First-principles data

NbMnAs2 (Pnma) was studied in r²SCAN, where its calculated band gap E$_g$ equals 0.0 eV.
Within r²SCAN, RbCu$_2$H$_3$ (No. 63) is found to have a calculated band gap E$_g$ of 1.9 eV.
Within HSE, Pd$_8$Bi$_2$Se (No. 12) is found to have a calculated band gap E$_g$ of 0.0 eV.
Ca12Co7ScO24 (C2) was studied in HSE, where its calculated band gap E$_g$ equals 2.1 eV.
Within HSE, KScSe$_2$ (No. 166) is found to have a calculated band gap E$_g$ of 2.3 eV.
Within HSE, belloite (Cu(OH)Cl) is found to have a calculated band gap E$_g$ of 3.3 eV. As measured, it has an optical gap of 2.4 eV (roughly, taking the absorption edge as indirect, at room temperature, by optical absorption, on a powder).
Y$_2$ScAlO$_6$ (No. 14) was studied in HSE, where its calculated band gap E$_g$ equals 6.3 eV.
Within HSE, Rb$_2$AgCl$_3$ (No. 62) is found to have a calculated band gap E$_g$ of 4.5 eV.